Simulation summary

| crystal | space group | system | theory | result | lab value |
|---|---|---|---|---|---|
| PtAg8 | I4/mmm | - | r2SCAN-L | volume per atom 17.4 Å3/atom | - |
| ordered SrZn2Al0.5In0.5Si | C2 | - | HSE06 | volume per atom 20.8 Å3/atom | - |
| LiAlSiSe4 | I-4 | - | PBEsol | effective mass of electrons 0.66 m0 | - |
| Y4Sc2C3 | C2/m | - | PBEsol | volume per atom 20.7 Å3/atom | - |
| ZrHf2SSe5 | P3m1 | -1% [11-20] uniaxial strain | r2SCAN+rVV10 | mean transverse normal strain 0.189 % | - |
| platinum ditelluride | Pnnm | - | optPBE-vdW | density of states within about 0.2 eV of the Fermi energy 0.689 states/eV per atom | - |
| Mg2YAg | F-43m | - | PBEsol | lowest Γ-point phonon frequency excluding acoustic modes (imaginary reported as negative) 104.5 1/cm; λe-ph 0.275; electron mean free path (EMFP) at 300 K 8.396 nm | - |
| Ba2ZrSnO6 | P4/mmm | - | rigid-ion Morse (force field) | lowest Γ-point phonon frequency excluding acoustic modes (imaginary reported as negative) 96.55 1/cm | - |
| ordered W0.5Mo0.5Ru2Rh | Amm2 | - | PBEsol | Debye temperature from elastic constants 521.3 K | - |
| Ga3AsP2 | Cmc21 | - | TASK | computed band gap 1.95 eV | - |
| ordered In0.25Al0.75Sb | P-43m | pressurized to 3 GPa | r²SCAN | volume per atom 29.3 Å3/atom | - |
| barium hexafluorozirconate | Cmme | +3% (001) biaxial strain, out-of-plane dimension fixed | G0W0+BSE | lowest direct exciton binding energy 2.495 eV; EX (lowest bright state) 8.582 eV; BSE refractive index at 589 nm 1.532 | - |
| Sr2CuO2I | R-3m | - | HSE06 | computed min. direct gap 4.156 eV | - |
| lithium aluminum selenide | P-3m1 | constrained to the LiAlS2 lattice | B1WC | computed min. direct gap 3.764 eV | unstrained LiAlSe2 (Pna21): band gap = 3.6 eV (powder, optical band gap) |
| InAlO3 | R-3 | - | TM | effective mass of electrons 0.27 m0 | - |
| SnPt2S4Se2 | P3m1 | +3% [1-100] uniaxial strain | HSE06+D3(BJ) | lowest Γ-point phonon frequency excluding acoustic modes (imaginary reported as negative) 32.21 1/cm | - |